Computed values

Calculations on Lu4CS3 (I4/mmm) (with the lattice vectors of Sc4CS3) with WC yield an electronic DOS in a window of about ±0.2 eV centered on the Fermi energy of 0.253 states/eV per atom.
Calculations on C38-type MnAlGe (+2% biaxial strain parallel to (110), zero out-of-plane strain) with PBEsol yield an electronic DOS in a window of about ±0.2 eV centered on the Fermi energy of 0.586 states/eV per atom, a degree of spin polarisation around E_F of -27.89 %, a largest local magnetic moment (spin contribution) of 1.947 Bohr magnetons, a strain energy E_s of 11.49 meV atom⁻¹ and a direction-averaged in-plane stress σ_ip (positive for tension) of 5.964 GPa. Experiment gives unstrained MnAlGe (P4/nmm) an ordered moment of 1.4 μB (powder, for Mn, neutron diffraction).
Calculations on Ni6GeSi2 (P-6) (with the lattice vectors of Pd6GeSi2) with HISS+SOC yield an electronic DOS in a window of about ±0.2 eV centered on the Fermi energy of 0.240 states/eV per atom.
With r2SCAN, we obtain for Ba2RuZnO6 (Fm-3m) (uniaxial [111] strain of -2%) (remark: not the ground state) an electronic DOS in a window of about ±0.2 eV centered on the Fermi energy of 0.499 states/eV per atom, a degree of spin polarisation around E_F of 100 %, a largest local magnetic moment (spin contribution) of 1.185 Bohr magnetons, a strain energy E_s of 3.538 meV atom⁻¹ and a uniaxial stress σ (positive in tension) of -4.383 GPa.
Calculations on LaAuAs (P63/mmc) with r2SCAN yield an electronic DOS in a window of about ±0.2 eV centered on the Fermi energy of 0.783 states/eV per atom.
With LDA, we obtain for In3PSb2 (P3m1) an electronic DOS in a window of about ±0.2 eV centered on the Fermi energy of 0.057 states/eV per atom, an arithmetic mean of the Voigt and Reuss shear moduli of 24.10 GPa, a modulus of elasticity (Hill average) of 62.61 GPa, a C11 of 87.31 GPa, a C12 of 35.87 GPa and a C13 of 30.93 GPa.
Calculations on Sc2NO (R-3m) with HSE06 yield an electronic DOS in a window of about ±0.2 eV centered on the Fermi energy of 0.224 states/eV per atom and a Fermi velocity averaged over the Fermi surface of 7.758 10⁵ m/s.
Calculations on Mn3Co (Pm-3m) with r2SCAN+SOC (remark: doubtful: a missing or small moment may come from starting with too little spin, or none) yield an electronic DOS in a window of about ±0.2 eV centered on the Fermi energy of 1.299 states/eV per atom.
With r2SCAN, we obtain for Ti2TaW3 (Cmmm) an electronic DOS in a window of about ±0.2 eV centered on the Fermi energy of 1.257 states/eV per atom.
Calculations on HfZrS2Te2 (P-3m1) (+1% isotropic strain within the (0001) plane) with LDA yield an electronic DOS in a window of about ±0.2 eV centered on the Fermi energy of 0.316 states/eV per atom, a strain energy E_s of 1.188 meV atom⁻¹ and a direction-averaged in-plane stress σ_ip (positive for tension) of 1.069 GPa.
Calculations on Pt5AlSi (P4/mmm) with LDA (VWN) yield an electronic DOS in a window of about ±0.2 eV centered on the Fermi energy of 0.468 states/eV per atom.
With r2SCAN, we obtain for Mg2Sc3Cu (P4/mmm) an electronic DOS in a window of about ±0.2 eV centered on the Fermi energy of 0.783 states/eV per atom, an intraband plasma frequency ω_p (isotropic average) of 3.517 eV, an intraband plasma frequency ω_p (E ∥ ab) of 3.925 eV, an ω_p ∥ c of 2.510 eV, a direction-averaged resistivity scaling figure of merit (ρ_0λ) of 16.80 10⁻¹⁶ Ω m² and an in-plane ρλ product of 14.40 10⁻¹⁶ Ω m².
Calculations on AuAl (P-6m2) with PBEsol yield an electronic DOS in a window of about ±0.2 eV centered on the Fermi energy of 0.292 states/eV per atom and a Fermi velocity averaged over the Fermi surface of 11.33 10⁵ m/s.
Calculations on Li2Si (R-3m) with r2SCAN+rVV10 yield an electronic DOS in a window of about ±0.2 eV centered on the Fermi energy of 0.169 states/eV per atom.
Calculations on ScZr2HgN (P4/mmm) with SG4 yield an electronic DOS in a window of about ±0.2 eV centered on the Fermi energy of 0.566 states/eV per atom, an arithmetic mean of the Voigt and Reuss shear moduli of 86.28 GPa, a modulus of elasticity (Hill average) of 216.6 GPa, a C11 of 296.6 GPa, a C12 of 91.33 GPa and a C13 of 75.73 GPa.
With r2SCAN+SOC, we obtain for LaNi2P2 (I4/mmm) (at 6 GPa) an electronic DOS in a window of about ±0.2 eV centered on the Fermi energy of 0.351 states/eV per atom.
Calculations on Pd3Ag (Pm-3m) (-0.75% isotropic strain within the (001) plane) with HSE06 yield an electronic DOS in a window of about ±0.2 eV centered on the Fermi energy of 0.748 states/eV per atom, a strain energy E_s of 0.424 meV atom⁻¹ and a direction-averaged in-plane stress σ_ip (positive for tension) of -0.798 GPa.
Calculations on ScAg2Si2 (I4/mmm) with PBEsol yield an electronic DOS in a window of about ±0.2 eV centered on the Fermi energy of 0.274 states/eV per atom, an arithmetic mean of the Voigt and Reuss shear moduli of 41.76 GPa, a modulus of elasticity (Hill average) of 111.9 GPa, a C11 of 146.7 GPa, a C12 of 96.56 GPa and a C13 of 93.94 GPa.
Calculations on Ta2NbW3C3 (P3m1) with LDA yield an electronic DOS in a window of about ±0.2 eV centered on the Fermi energy of 0.322 states/eV per atom.
With r2SCAN, we obtain for ThCr2Si2-type SrRh2As2 (uniaxial [001] strain of +1.2%) an electronic DOS in a window of about ±0.2 eV centered on the Fermi energy of 0.588 states/eV per atom, a strain energy E_s of 0.312 meV atom⁻¹ and a uniaxial stress σ (positive in tension) of 0.658 GPa.
With r2SCAN-L, we obtain for Cu2ZnPbO4 (C2/m) an electronic DOS in a window of about ±0.2 eV centered on the Fermi energy of 0.323 states/eV per atom.
Calculations on Ge3C (R-3m) (with the lattice vectors of Si3C) with BEEF-vdW yield an electronic DOS in a window of about ±0.2 eV centered on the Fermi energy of 0.172 states/eV per atom.
With r2SCAN, we obtain for W4C3 (Cmmm) an electronic DOS in a window of about ±0.2 eV centered on the Fermi energy of 0.332 states/eV per atom.
With LDA, we obtain for MoRu3 (Pmmn) an electronic DOS in a window of about ±0.2 eV centered on the Fermi energy of 0.979 states/eV per atom.